Computed values

Within PBE+U, tetragonal ordered Hf₀.₅Ti₀.₅O₂ [I4̄m2, no. 119] (under 20 GPa) is found to have a softest optical mode frequency at q = 0 (negative if unstable) of 116.9 cm⁻¹.
Within GFN1-xTB (tight binding), tetragonal ZrGeSi₄N₈ [I4̄, no. 82] is found to have a calculated bandgap of 2.09 eV.
Within rev-vdW-DF2, orthorhombic germanium monosulfide [Pnma, no. 62] ((100) plane strained biaxially by +2.4%) is found to have a strain energy per atom of 6.674 meV/atom and an average in-plane normal stress (+ tensile, − compressive) of 2.103 GPa.
Within PBE+D3(BJ), NbWSe2Te2 [P3m1] is found to have a cell volume per atom of 22.5 Å3/atom.
Within r2SCAN, Zn2SeTe [R3m] (+1% uniaxial strain along [0001]) is found to have a cell volume per atom of 25.7 Å3/atom.
Within SevenNet-0+D3(BJ) (machine-learned potential), Al4Sb3Bi [P-4m2] (on the lattice of Ga4Sb3Bi) is found to have an elastic stiffness c44 of 19.66 GPa, a ν_VRH of 0.366, a polycrystalline longitudinal elastic wave velocity v_l of 4.019 km/s, a polycrystalline transverse sound velocity of 1.846 km/s and an elastic Debye temperature θ_D of 200.3 K.
Within PBEsol, face-centered cubic ruthenium is found to have an elastic stiffness c44 of 270.9 GPa, a ν_VRH of 0.253, a polycrystalline longitudinal elastic wave velocity v_l of 7.045 km/s, a polycrystalline transverse sound velocity of 4.051 km/s and an elastic Debye temperature θ_D of 563.3 K. In experiments on Ru (P63/mmc), the longitudinal speed of sound is 6530 m/s. In experiments on Ru (hcp, P63/mmc), the Poisson's ratio is 0.25 and the transverse speed of sound is 3740 m/s. In experiments on Ru (hexagonal, P63/mmc), the Debye temperature is 600 K (approximate).
BaGe [Cmcm] was studied in r2SCAN, where its electronic DOS in a window of about ±0.2 eV centered on the Fermi energy equals 0.253 states/eV per atom.
Within r2SCAN, cubic ordered Ba₀.₅Sr₀.₅TiO₃ [Fm3̄m, no. 225] ((001) plane strained biaxially by +0.5%) (remark: doubtful) is found to have a hole effective mass (harmonic mean over directions) of 1.187 m₀.
monoclinic Ti₂MoPtSi₄ [Pm, no. 6] (under 4 GPa) was studied in LDA, where its electronic DOS in a window of about ±0.2 eV centered on the Fermi energy equals 0.477 states/eV per atom.
halite (sodium chloride) (under 4 GPa) was studied in revPBE, where its cell volume per atom equals 21.5 Å3/atom. Experimentally, NaCl (Fm-3m) at ambient pressure has a volume of 22.43 Å³/atom (298 K, diffraction).
Within r²SCAN+rVV10, rhombohedral GeSb₂S₄ [R3̄m, no. 166] (+1% equibiaxial strain in (0001), other strain components zero) is found to have a ⟨d_NN⟩ of 2.532 Å, a shortest Ge nearest-neighbour distance of 2.433 Å and a longest Ge bond length in the first coordination shell of 2.433 Å.
Within PET-MAD-S 1.6+D3(BJ) (machine-learned potential), monoclinic ordered NbAs₀.₇₅P₀.₂₅ [C2, no. 5] is found to have a softest optical mode frequency at q = 0 (negative if unstable) of 124.6 cm⁻¹.
Within PBEsol, CuAl2-type chromium diantimonide (ferromagnetic configuration) is found to have a cell volume per atom of 19.4 Å3/atom. As measured, CrSb2 (Pnnm) has a volume of 22.59 Å³/atom (diffraction).
Within PBE+D3(BJ), a sheet of ordered InSe₀.₇₅S₀.₂₅ (remark: doubtful) is found to have an IP of 6.14 eV.
MoSSe [P-6m2] (+2.25% shear strain between [11-20] and [1-100]) was studied in HSE06@PBE, where its calculated minimum direct band gap equals 1.478 eV.
NaLaZr2O6 [Pmma] (+3.6% biaxial strain in the (010) plane) was studied in r2SCAN, where its calculated minimum direct band gap equals 4.046 eV.
Within revPBE, trigonal RuMoN₂ [P3̄m1, no. 164] is found to have an elastic Debye temperature θ_D of 521.4 K.
cubic ordered Mg₀.₇₅Cd₀.₂₅O [Pm3̄m, no. 221] ((110) plane strained biaxially by -1%) was studied in rev-vdW-DF2, where its cell volume per atom equals 10.6 Å3/atom.
monoclinic K₂BiCPO₇ [P2₁/m, no. 11] (+3% [100] uniaxial strain) was studied in PET-MAD-S 1.6 (machine-learned potential), where its strain energy per atom equals 1.656 meV/atom and its uniaxial stress (+ tensile, − compressive) equals 1.090 GPa.
TiMnO4 [Pmn21] was studied in r2SCAN (remark: not the ground state; doubtful), where its hole effective mass (harmonic mean over directions) equals 4.546 m₀.
Ba2CaWO6 [I4/m] was studied in vdW-DF-C09, where its elastic stiffness c33 equals 239.7 GPa, its elastic stiffness c44 equals 28.52 GPa and its ν_VRH equals 0.318.
4H-germanium (+2.25% [11̄00]/[0001] shear strain) was studied in Tersoff (force field), where its softest optical mode frequency at q = 0 (negative if unstable) equals 74.77 cm⁻¹.
Within CHGNet 0.3.0+D3(BJ) (machine-learned potential), rhombohedral CaAl₂HfO₆ [R32, no. 155] (under 10 GPa) is found to have a cell volume per atom of 9.4 Å3/atom.